Calculated properties

rev-vdW-DF2 run on alpha-SnO in P4/nmm (remark: without LO-TO splitting) finished: highest zone-center phonon frequency = 444 cm-1
PET-OMat-S (machine-learned potential) run on anti-NiAs-type NbN, under biaxial strain of +1% in the (0001) plane (remark: without LO-TO splitting) finished: highest zone-center phonon frequency = 638 cm-1
PET-MAD-S 1.6 (machine-learned potential) run on Mg2Pb3S4Se in Imm2 (remark: without LO-TO splitting) finished: highest zone-center phonon frequency = 306 cm-1
PBE+D3(BJ) run on ScCl3 in R-3, under biaxial strain of +4.5% in the (0001) plane, other dimensions fixed (remark: without LO-TO splitting) finished: highest zone-center phonon frequency = 326 cm-1
SevenNet-0 (machine-learned potential) run on ordered W0.5Mo0.5O2 in Pnc2 (remark: doubtful: it relaxed to a cell whose proportions differ from the given one's by over 8%; without LO-TO splitting) finished: highest zone-center phonon frequency = 746 cm-1
PET-OMat-S (machine-learned potential) run on PbTi2SnO6 in P4/mmm (remark: without LO-TO splitting) finished: highest zone-center phonon frequency = 674 cm-1
DFT (PBE) run on Tl3ClBr2 in P-6m2, under biaxial strain of -1.2% in the (0001) plane (remark: without LO-TO splitting) finished: highest zone-center phonon frequency = 135 cm-1
PET-OMAD-S (machine-learned potential) run on InGaPAs in P3m1, under 4 GPa pressure (remark: without LO-TO splitting) finished: highest zone-center phonon frequency = 333 cm-1
DFT (PBEsol) run on AlB2-type TaB2 in P6/mmm, under biaxial strain of +1.5% in the (0001) plane, other dimensions fixed (remark: without LO-TO splitting) finished: highest zone-center phonon frequency = 758 cm-1
SevenNet-l3i5 (machine-learned potential) run on Tl3B2Ta2NbO12 in Amm2 (remark: without LO-TO splitting) finished: highest zone-center phonon frequency = 1217 cm-1
PET-OMAD-S (machine-learned potential) run on CdTiBi2 in R3m (remark: without LO-TO splitting) finished: highest zone-center phonon frequency = 183 cm-1
Stillinger-Weber (force field) run on wurtzite GaN in P63mc, under biaxial strain of +2% in the (0001) plane, other dimensions fixed (remark: without LO-TO splitting) finished: highest zone-center phonon frequency = 837 cm-1; vs expt.: unstrained GaN (P63mc): highest zone-centre phonon 692 cm⁻¹ (300 K, inelastic x-ray scattering)
DFT-LDA run on Sn in P63/mmc (remark: without LO-TO splitting) finished: highest zone-center phonon frequency = 198 cm-1; vs expt.: Sn (β-Sn, I41/amd): highest zone-centre phonon 126.6 cm⁻¹ (Γ5 mode, zero-pressure value of fit to pressure data, Raman spectroscopy)
DFT-LDA run on Bi3SbS6 in R3m (remark: without LO-TO splitting) finished: highest zone-center phonon frequency = 272 cm-1
PET-OMat-S (machine-learned potential) run on Ni2PtPd in I4/mmm (remark: without LO-TO splitting) finished: highest zone-center phonon frequency = 238 cm-1
DFT (PBE) run on rutile GeO2 in P42/mnm, at 16 GPa (remark: without LO-TO splitting) finished: highest zone-center phonon frequency = 871 cm-1; vs expt.: GeO2 (rutile, P42/mnm) at ambient pressure: highest zone-centre phonon 870 cm⁻¹ (single crystal, B2g, Raman)
PET-OMAD-S (machine-learned potential) run on Hf2Si2PCl in P4mm (remark: without LO-TO splitting) finished: highest zone-center phonon frequency = 362 cm-1
MACE-MPA-0 (machine-learned potential) run on EuPtAlZn2 in Imm2 (remark: without LO-TO splitting) finished: highest zone-center phonon frequency = 248 cm-1
DFT (r2SCAN) run on rock-salt CsF (remark: without LO-TO splitting) finished: highest zone-center phonon frequency = 127 cm-1; vs expt.: CsF (Fm-3m): highest zone-centre phonon 127 cm⁻¹ (film, far-infrared transmission)
DFT (PBE) run on ScSnInC2 in P-4m2 (remark: without LO-TO splitting) finished: highest zone-center phonon frequency = 423 cm-1
DFT (r2SCAN) run on fluorite-type CoSi2 (remark: without LO-TO splitting) finished: highest zone-center phonon frequency = 348 cm-1
DFT (r2SCAN) run on PbSn in I-4m2 (remark: without LO-TO splitting) finished: highest zone-center phonon frequency = 102 cm-1
non-SCC DFTB (tight binding) run on β-Si3N4 in P63/m (remark: without LO-TO splitting) finished: highest zone-center phonon frequency = 1150 cm-1; vs expt.: highest zone-centre phonon 1047 cm⁻¹ (Raman)
PET-MAD-S 1.6 (machine-learned potential) run on WO3 in Pm-3m, +3% uniaxial strain along [111], other dimensions held (remark: without LO-TO splitting) finished: highest zone-center phonon frequency = 542 cm-1
DFT-LDA run on defect chalcopyrite ZnIn2Te4, under 6 GPa pressure (remark: without LO-TO splitting) finished: highest zone-center phonon frequency = 225 cm-1; vs expt.: ZnIn2Te4 (I-4) at ambient pressure: highest zone-centre phonon 171 cm⁻¹ (far-infrared reflectivity)
DFT (PBE) run on rutile ZnF2 in P42/mnm, +2.4% biaxial strain in the (001) plane (remark: without LO-TO splitting) finished: highest zone-center phonon frequency = 461 cm-1; vs expt.: unstrained ZnF2 (rutile, P42/mnm): highest zone-centre phonon 522 cm⁻¹ (single crystal, B2g mode)
SevenNet-l3i5 (machine-learned potential) run on Ti4CAs in I-4m2 (remark: without LO-TO splitting) finished: highest zone-center phonon frequency = 630 cm-1
MACE-MPA-0 (machine-learned potential) run on NbMo in Pm-3m (remark: without LO-TO splitting) finished: highest zone-center phonon frequency = 226 cm-1
DFT (PBEsol) run on K4CdP2 in R-3m (remark: without LO-TO splitting) finished: highest zone-center phonon frequency = 344 cm-1; vs expt.: highest zone-centre phonon 355 cm⁻¹ (powder, far-infrared absorption)
GFN1-xTB (tight binding) run on NbWS4, sheet, +3% biaxial strain in its plane (remark: without LO-TO splitting) finished: highest zone-center phonon frequency = 380 cm-1
DFT (PBE) run on ordered ZnS0.5Se0.5 in P63mc (remark: without LO-TO splitting) finished: highest zone-center phonon frequency = 318 cm-1
DFT-LDA run on ordered Sn0.75Ge0.25Se in Cm (remark: without LO-TO splitting) finished: highest zone-center phonon frequency = 160 cm-1